DFT results

TiCrC₂ (P6₃/mmc, hexagonal) by GGA-PBEsol → ρ 5.80 g/cm³, formation energy with respect to competing phases 34 meV atom⁻¹, total DOS at the Fermi energy 0.10 per eV per atom
Ag₂GeTeS₂ (Cmc2₁, orthorhombic) by r2SCAN+rVV10 → shear elastic modulus 14 GPa, Young's modulus of elasticity 37 GPa
Cu₄TiSe₄ (I4̄2m, tetragonal) by r2SCAN+rVV10 with independent particles and HSE06's gap, where absorption reaches 1 per μm (remark: by direct transitions alone, 0.38 eV above the indirect gap) → threshold energy hν for an absorption coefficient of 1 per micron 2.47 eV
Nb₈Ru (I4/mmm, tetragonal) by r²SCAN → volume per atom 17 Å³ per atom
Pd₂B (Pnnm, orthorhombic) by phonons alone in r2SCAN, at 300 K → electron mean free path at room temperature 11.7 nm, electron-phonon resistivity ρe-ph at room temperature 11.20 μΩ cm
Ta3O7F (Cmmm) by r2SCANh → ε_inf 4.80, lowest optical phonon frequency at Γ -56 1/cm, highest zone-centre phonon wavenumber with the longitudinal-optical (LO) correction 982 1/cm
AsSe2 (C2), (111) surface by r2SCAN+rVV10 (remark: may be polar) → surface formation energy 0.4 J m-2
K3Cu3P2 (R-3m) by HSE → calculated direct band gap 2.08 eV
MgSbF5 (P21/c) by r²SCAN → ρ 4.17 g/cm³, formation energy with respect to competing phases 39 meV atom⁻¹, crystal binding energy relative to isolated atoms 4.26 eV/atom
CuHgAuSiS₄ (I4̄, tetragonal) by r²SCAN → magnetization M 0.0 μB/atom
Zn₅Se₄S (R3m, rhombohedral) by optB86b-vdW → formation enthalpy -0.7 eV/atom
TbTiO₃F (C2/m, monoclinic) by r²SCAN → maximum acousto-optic figure of merit M2 for longitudinal waves 5.55 10⁻¹⁵ s³/kg, max. Brillouin FOM (n⁷p²/ρv) 153.8 10⁻⁹ m² s/kg, pressure derivative of the average refractive index (dn/dP) 5.57 10⁻³ per GPa, maximum stress-optic coefficient 9.71 per TPa
Cs₂Zn₃SnP₄ (C222, orthorhombic), temperature: 300, mass of: Cs, mass: 23.0 by Boltzmann equation in r2SCAN+rVV10, with Cs's mass set to 23 → share of κ_lat due to interband phonon tunnelling at room temperature (r2SCAN, Boltzmann equation, mass substitution on one element) 10.00 %, four-phonon contribution to the total scattering rate of heat-carrying phonons at room temperature with one element's mass modified (BTE, r2SCAN) 8.0 %, mean free path above which phonons carry half of the heat at room temperature (Boltzmann transport equation, r²SCAN, altered mass for one element) 19.1 nm, a-axis lattice thermal conductivity κ_lat at room temperature with mass substitution on one element (r2SCAN, phonon BTE) 0.96 W m-1 K-1, κL along b at room temperature (r2SCAN, phonon BTE, modified mass for one element) 2.58 W m-1 K-1, κph ∥ c (300 K, phonon BTE, DFT-r2SCAN, modified mass for one element) 2.52 W m-1 K-1
Sc₂WO₆ (P4₂/mnm, tetragonal) by HSE → calculated VBM–CBM gap 4.0 eV
HgBeTe₂ (I4̄2d, tetragonal) by r²SCAN → lattice thermal conductivity along the most conductive direction at room temperature (BTE, r2SCAN) 1.73 W m-1 K-1
(310) Ca₂RhIrO₆ surface (C2/m, monoclinic) by r²SCAN → surface formation energy 1.3 J m-2
Zr₃In (P6₃/mmc, hexagonal) by r²SCAN → volume per atom 22 Å³ per atom [experimental value: Zr3In (Pm-3m): volume 22.18 Å³/atom (diffraction)]
HfZn (Pm3̄m, cubic) by r²SCAN → ρ 11.48 g/cm³, formation energy with respect to competing phases 11 meV atom⁻¹, crystal binding energy relative to isolated atoms 4.15 eV/atom, total DOS at the Fermi energy 0.23 per eV per atom
Mo3Al2Si4 (C2) by r²SCAN → formation enthalpy -0.4 eV/atom
Ba2TeO5 (Pnma) by HSE → calculated VBM–CBM gap 3.7 eV
Zn3Al2Te6 (R3) by r²SCAN → volume per atom 30 Å³ per atom
BaPd₅P₃ (Cmcm, orthorhombic) by r²SCAN → magnetization M 0.0 μB/atom
Sc₃NiC₄ (Immm, orthorhombic) by r²SCAN → bulk modulus 185 GPa
Th3WN6 (Cmc21) by r²SCAN → ρ 9.89 g/cm³, formation energy with respect to competing phases -153 meV atom⁻¹, crystal binding energy relative to isolated atoms 7.11 eV/atom